DFT results

PBEsol run on RbKCl2F12 in R-3, -2% biaxial strain in the (11-20) plane finished: atomic volume = 15 A^3/atom
r²SCAN0 run on Sr4SbAsBr2 in I-4m2 finished: theoretical lowest direct bandgap = 2.680 eV
PET-MAD-S 1.6 (machine-learned potential) run on Zr3NbAl2N2 in P3m1 (remark: without LO-TO splitting) finished: highest optical phonon frequency at Γ = 520 cm^-1
r2SCAN run on Hf2N2Se in Immm finished: E_f = -1.9 eV per atom
SOGGA run on PtCo5Al6 in Cmmm, at 2 GPa finished: atomic volume = 12 A^3/atom
PBEsol run on TiCuSiP in P4/nmm finished: atomic volume = 13 A^3/atom
HSE06 run on VAu2 in Cmcm, -1.5% biaxial strain in the (001) plane, other dimensions held finished: theoretical band-gap energy = 0.0 eV
OFR2 run on Sn3P4 in P-43m finished: atomic volume = 25 A^3/atom
TPSS run on NbGeC2 in P3m1 finished: density of states within about 0.4 eV of the Fermi energy = 0.321 states/eV per atom
PBEsol run on NiAs-type MgTe in P63/mmc, +3% biaxial strain in the (0001) plane finished: atomic volume = 27 A^3/atom; vs experiment: unstrained MgTe (P63mc): volume 32.42 Å³/atom (diffraction)
HSE06 run on Zr4VGe3 in I4/mcm finished: atomic volume = 18 A^3/atom
GAM run on La2AlSi2 in Immm, on the lattice of Sc2AlSi2 finished: density of states within about 0.2 eV of the Fermi energy = 0.586 states/eV per atom
r2SCAN run on In2Si in Fm-3m (remark: doubtful) finished: density of states within about 0.2 eV of the Fermi energy = 0.205 states/eV per atom
revTPSS run on Fe2CoPt2Ni3 in Pmmm, at 4 GPa finished: magnetization M = 1.3 μB/atom
HSE06 run on Zr2GeC MAX phase in P63/mmc finished: C33 = 277.5 GPa, C44 = 109.5 GPa, Poisson's ratio (Hill) = 0.230, v_L (polycrystal) = 6.536 km/s, polycrystalline shear wave velocity = 3.869 km/s, Debye temperature Θ_D from the average sound velocity = 502.5 K
r2SCAN run on ZrGeO4 in Cm, on the lattice of TiGeO4 finished: theoretical lowest direct bandgap = 4.565 eV
HSE06 run on Sn3HfS3Se5 in P3m1 finished: photon energy at which the absorption coefficient reaches 10 μm⁻¹ = 2.392 eV, R(589 nm) = 30.38 %, real part of the complex refractive index at 589 nm = 3.451, extinction coefficient k at 589 nm = 0.133, real part of the complex refractive index at 193 nm = 2.490, extinction coefficient k at 193 nm = 2.283
MACE-MPA-0 (machine-learned potential) run on Pb2SnZr3O9 in Cmmm (remark: without LO-TO splitting) finished: highest optical phonon frequency at Γ = 767 cm^-1
HSE06 run on LaInS2 in R-3m finished: theoretical band-gap energy = 2.1 eV
PBEsol run on Sr2Ca2Sb2S in I4/mmm, +4.5% shear strain between [001] and [110] finished: electron effective mass m* = 0.24 m₀
r²SCAN+rVV10 run on RuRhAl in Cmcm, on the lattice of RuCoAl finished: density of states within about 0.2 eV of the Fermi energy = 0.893 states/eV per atom
PBEsol run on Mg2CdZnTe4 in I-42m, +2% biaxial strain in the (001) plane finished: theoretical lowest direct bandgap = 1.434 eV
rVV10 run on C7H16F3NO3S in P-1, at 0.5 GPa (remark: doubtful: the cell isn't fully relaxed) finished: atomic volume = 9 A^3/atom; vs experiment: C7H16F3NO3S (P-1) at ambient pressure: volume 10.01 Å³/atom (173 K, diffraction)
BEEF-vdW run on HfTi2Cr2N5 in R-3m (remark: not the ground state) finished: density of states within about 0.2 eV of the Fermi energy = 0.390 states/eV per atom, maximum spin magnetic moment on a single atom = 2.281 Bohr magnetons
r²SCAN+rVV10 run on Nb2MoReSe8 in P3m1, -1% biaxial strain in the (0001) plane finished: lattice parameter a = 3.374 angstrom, c-axis lattice parameter = 25.67 angstrom, crystallographic density D_x = 7.215 g/cm^3, mean NN distance = 2.550 angstrom, min. Mo–1NN distance = 2.541 angstrom, longest Mo bond length in the first coordination shell = 2.546 angstrom
PBEsol run on TaNbMo12 in R-3 finished: density of states within about 0.4 eV of the Fermi energy = 0.563 states/eV per atom
HSE06+D3(BJ) run on GeTiSe3 in R-3, at 3 GPa (remark: doubtful: a missing or small moment may come from starting with too little spin, or none) finished: theoretical band-gap energy = 0.0 eV
WC run on CaGaIn in P63/mmc (remark: doubtful: it includes the strain energy of another functional's geometry) finished: E_f = -0.5 eV per atom
r2SCAN run on TiZnCd2 in P4/mmm, on the lattice of TiZnIn2 finished: density of states within about 0.2 eV of the Fermi energy = 0.600 states/eV per atom, average Fermi velocity = 4.677 10⁵ m/s, spin polarization near the Fermi level = -23.59 %, maximum spin magnetic moment on a single atom = 1.167 Bohr magnetons
SCAN+rVV10 run on NaBaTiBiO6 in F-43m, +0.5% biaxial strain in the (001) plane finished: atomic volume = 13 A^3/atom
TM run on Hf2NbSe6 in C2/m (remark: doubtful: it includes the strain energy of another functional's geometry) finished: E_f = -1.2 eV per atom
MACE-MPA-0 (machine-learned potential) run on MgZnAl4Se8 in R3m finished: G_VRH = 22.10 GPa, Young's modulus (Voigt–Reuss–Hill average) = 59.58 GPa, C11 = 110.7 GPa, C12 = 48.42 GPa, C13 = 39.44 GPa, C33 = 112.5 GPa